Task: estimate the PET-OMat-S (machine-learned potential) result for tetragonal HfSi₅N₈ (space group I4̄).
Answer: lowest optical-branch frequency at the BZ center (negative for an imaginary mode) 86.31 cm⁻¹

Task: estimate the mBJ result for monoclinic LaY₅Al₂O₁₂ (space group Cm) (+3.38% shear deformation between [001] and [010]) (remark: doubtful).
Answer: reciprocal of the direction-averaged inverse hole effective mass 2.304 m_0

Task: estimate the vdW-DF-C09 result for B2 TiRh (space group Pm-3m).
Answer: mean density of states in a window of roughly ±0.2 eV centred on E_F 1.357 states/eV per atom and mean Fermi velocity ⟨v_F⟩ 3.568 10⁵ m/s

Q: What does HSE06@PBE give for monoclinic In₃TeSeS (space group Cm) (at p = 3 GPa)?
A: The calculated bandgap is 0.90 eV.

Q: What does PBE give for rocksalt chromium nitride ([111] axis strained by -3%, remaining dimensions unchanged) (remark: not the ground state; doubtful: the average over energy may be far from the value at the Fermi level itself, and can even change the other way)?
A: The mean density of states in a window of roughly ±0.2 eV centred on E_F is 1.181 states/eV per atom.

Q: What does PBE give for rhombohedral Li₂IrFeO₄ (space group R3̄m) (at p = 6 GPa) (remark: doubtful: the run may have ended in a false, metastable or unconverged electronic or spin state)?
A: The volume change is -4.232 %.

Task: estimate the PBE result for willemite-II silicon nitride (+3% biaxial strain in (001), no Poisson relaxation).
Answer: lowest optical-branch frequency at the BZ center (negative for an imaginary mode) 273.5 cm⁻¹ and ⟨ε_∞⟩ 4.839
Measurements on unstrained Si3N4 (P63/m) find an electronic permittivity of 4.

Q: What does GFN1-xTB (tight binding) give for CuCl2 (space group P4/mmm)?
A: The V/N is 23.5 Å³ per atom.
As measured, CuCl2 (C2/m) has a volume of 21.92 Å³/atom (diffraction).